Calculated properties

NaLiTe2 (space group P63/mmc, no. 194), (0001) in-plane biaxial strain of +1.5%, no out-of-plane cell relaxation / DFT (PBEsol) / nearest-neighbor distance averaged over all atoms 3.004 Å / min. Li–1NN distance 3.100 Å / distance from lithium to the furthest atom in its first coordination sphere 3.100 Å
Co4Ag (space group C2), +2.25% shear strain between [100] and [010] / DFT (PBEsol) / nearest-neighbor distance averaged over all atoms 2.393 Å / min. Co–1NN distance 2.345 Å / distance from cobalt to the furthest atom in its first coordination sphere 3.003 Å
BiAsSe2Te, sheet, +2% biaxial strain in its plane / PW91 / electron band mass 0.09 m₀
RbCo2F7 (space group Cmmm, no. 65) / PBE+U / V/N 13.4 Å^3/atom
TlBiSe2 (thallium bismuth selenide) (space group R-3m, no. 166) / DFT (PBEsol) / density 8.240 g/cm3 / nearest-neighbor distance averaged over all atoms 3.011 Å / lattice parameter along the a axis 4.240 Å / c-axis length 22.18 Å / average of the 6 shortest interatomic distances from the Se site 3.072 Å; vs experimental value: a = 4.24, c = 22.33 Å (rhombohedral, hexagonal axes)
PbZnSeTe (space group R3m) / DFT (PBE) / V/N 33.8 Å^3/atom
LiMnNiF6 (space group C2/c) / PBE+U / maximum local spin moment 3.870 μB
stannite Ag2ZnSnTe4 / MACE-MPA-0 (machine-learned potential) / bulk modulus B_0 36 GPa
BiSbSe3, two-dimensional crystal, biaxial in-plane strain ε = +3% / DFT (PBE) / ionisation energy 5.72 eV
c-boron phosphide, (111) biaxial strain, ε = -4.5% / DFT (PBEsol) / static dielectric constant ε_0 9.7; vs experimental value: unstrained BP (cubic, F-43m): static permittivity = 11 (298 K)
wurtzite InP (space group P63mc), +2.4% uniaxial strain along [0001] / GW (G₀W₀@LDA) / calculated minimum direct band gap 1.074 eV; vs experimental value: InP (P63mc): band gap = 1.42 eV (nanostructure, 300 K, photoluminescence)
Ti4AlN3 (space group P63/mmc, no. 194), (0001) biaxial strain, ε = +1% / DFT (PBEsol) / V/N 11.2 Å^3/atom; vs experimental value: unstrained Ti4AlN3 (P63/mmc): volume = 11.33 Å³/atom (diffraction)
GeSb2Te4 (GST124), two-dimensional crystal / hybrid DFT (HSE06) (remark: doubtful) / electron affinity 4.21 eV
alpha-arsenic telluride (space group C2/m, no. 12) / r2SCAN+D3(BJ) / calculated minimum direct band gap 0.656 eV; vs experimental value: band gap = 1.0 eV (monoclinic, 0 K)
Pd2Ni6GeSi7 (space group Pm, no. 6), uniaxial [010] strain of -2.25%, laterally clamped / DFT (PBEsol) / DOS within ~0.4 eV of E_F 0.287 states/eV per atom / uniaxial stress σ (positive in tension) -5.232 GPa
chalcopyrite CuGaSe2 (space group I-42d), -1.6% biaxial strain in the (001) plane / PET-OMAD-S (machine-learned potential) / softest optical mode frequency at q = 0 (negative if unstable) 57.08 1/cm
Cu3Au-type TaIr3 / PET-OMat-S (machine-learned potential) / bulk modulus B_0 308 GPa
Si3CO8 (space group C2, no. 5) / DFT (PBE) / electron band mass 0.53 m₀
Al13Os4 (space group C2/m, no. 12), shear strain of +2.4% between the [001] and [010] directions / PET-OMAD-S (machine-learned potential) / total energy per atom referenced to zero strain 2.197 meV per atom / tangential stress 1.944 GPa
GaAl2As3 (space group P3m1, no. 156) / DFT (r2SCAN) / V/N 22.9 Å^3/atom
Sn6TeS2Se3 (space group Cm, no. 8) / PET-OMAD-S (machine-learned potential) / formation energy -0.36 eV per atom
Hg2Zn3S4Se (space group R3m, no. 160) / PET-MAD-S 1.6 (machine-learned potential) (remark: without LO-TO splitting) / maximum zone-center phonon frequency (no LO-TO splitting) 329 1/cm
HfSi2O6 (space group C222, no. 21) / DFT (PBEsol) / density 3.547 g/cm3 / nearest-neighbor distance averaged over all atoms 1.665 Å / lattice parameter along the a axis 5.214 Å / cell length b 9.878 Å / c-axis length 6.012 Å / average of the 4 shortest interatomic distances from the Hf site 1.940 Å
ZrNCl, sheet / PW91 / ionisation energy 6.69 eV